cubic Na32O15 (Im-3m) was studied in r2SCAN meta-GGA, where its enthalpy of formation equals -1.3 eV per atom. PbIBr (Aem2) was studied in rev-vdW-DF2, where its enthalpy of formation equals -0.7 eV per atom. cubic Al2LiPt (Fm-3m) was studied in r2SCAN meta-GGA, where its electrical resistivity at 300 K equals 6 μΩ-cm. orthorhombic AlMnSi (Fdd2) was studied in r2SCAN meta-GGA, where its enthalpy of formation equals -0.3 eV per atom. Within isotropic Eliashberg theory in PBEsol, hexagonal AlLa2Mg3 (P6_3/mmc) is found to have a superconducting transition temperature from isotropic Eliashberg theory of 5.4 K. Measurements on CsHoTe3Zn (Cmcm) find a volume of 35.31 Å³/atom (153 K, diffraction). Within r2SCAN meta-GGA, orthorhombic CsHoTe3Zn (Cmcm) is found to have a cell volume per atom of 37 Å3/atom. Within r2SCAN with spin-orbit coupling, BaAg2S2 (I41/amd) is found to have a bandgap computed using r2SCAN with SOC of 2.43 eV. Within r2SCAN meta-GGA, trigonal Al2GeLuSi (P3m1) is found to have a cell volume per atom of 20 Å3/atom. CaZn2 (P6/mmm) was studied in r2SCAN meta-GGA, where its net magnetic moment μ equals 0.0 μ_B/atom. Within time-dependent LDA, RbAlS8 (I-4) is found to have an energy loss at the strongest EEL peak by time-dependent density functional theory of 19.1 eV. orthorhombic Ag2RbSe4Ta (Ama2) was studied in r2SCAN+rVV10, where its enthalpy of formation equals -0.8 eV per atom. tetragonal BeCu2Se4Si (I-4) was studied in HSE06 hybrid DFT, where its calculated direct band gap equals 2.44 eV, its calculated density equals 5.02 g cm⁻³ and its energy above the convex hull of competing phases equals -15 meV per atom. Within r2SCAN+U, rhombohedral F6MgMo (R-3) (remark: the magnetic order is undecided) is found to have a maximum atomic magnetic moment μ_max of 1.13 Bohr magnetons, a magnetisation μ_0M of 0.22 T and an energy advantage of parallel spin alignment over the best alternative arrangement of 0.0 meV per magnetic atom. orthorhombic AgBiBr2Se (Cmcm) was studied in r2SCAN+D4, where its net magnetic moment μ equals 0.0 μ_B/atom. Experimentally, O2Ti (anatase, I41/amd) has a refractive index of 2.55 (visible). Experimentally, O2Ti (phase not stated) has a size of the birefringence of 0.287 (single crystal). monoclinic O2Ti (P2_1/c) was studied in r2SCAN, of the electrons alone, at long wavelengths, where its index of refraction (n) equals 2.606 and its linear birefringence equals 0.162. Within r2SCAN meta-GGA, cubic BeGa2O4 (Fd-3m) is found to have a calculated density of 5.62 g cm⁻³, an energy above the convex hull of competing phases of 99 meV per atom and a cohesive energy per atom of 5.22 eV per atom. Ir3O6(O2) (P2/m) was studied in vdW-DF3-opt2, where its calculated density equals 9.62 g cm⁻³, its energy above the convex hull of competing phases equals 98 meV per atom and its N(E_F) equals 0.59 per eV per atom. Experiment gives CuI (F-43m) a volume of 29.08 Å³/atom (diffraction). Within optB86b-vdW, β-CuI (P-3m1) is found to have a cell volume per atom of 26 Å3/atom. orthorhombic AuBa2Li (Amm2) was studied in r2SCAN meta-GGA, where its enthalpy of formation equals -0.4 eV per atom. monoclinic HgS2Tl2 (C2/m) was studied in r2SCAN meta-GGA, where its cell volume per atom equals 30 Å3/atom. Within r2SCAN meta-GGA, orthorhombic Al3B6Mn8 (Cmmm) is found to have a rigidity modulus of 121.2 GPa and a modulus of elasticity in tension of 288 GPa. CsGeIBr2 (Amm2) was studied in r2SCAN, of the electrons alone, where its linear birefringence equals 0.915 and its index of refraction (n) equals 2.505. rhombohedral Ge5STe4 (R3m) was studied in HSE06 hybrid DFT, where its calculated direct band gap equals 1.01 eV. 1T-Se2Ta (P-3m1) was studied in r2SCAN meta-GGA, where its hyperbolic window width ΔE equals 0.50 eV, its CIELAB chroma C*_ab equals 27, its lightness index L* equals 66, its a* equals 9, its b* (yellowness/blueness) equals 26 and its minimum plasma frequency over polarization directions equals 1.82 eV.